We ran MACE-MPA-0 (machine-learned potential) on CuCrS2 in R3m, No. 160 (-1% biaxial strain in the (0001) plane) and found that its volume is 16 Å³ per atom. In the lab, unstrained CuCrS2 (R3m) shows a volume of 16.35 Å³/atom (300 K, diffraction).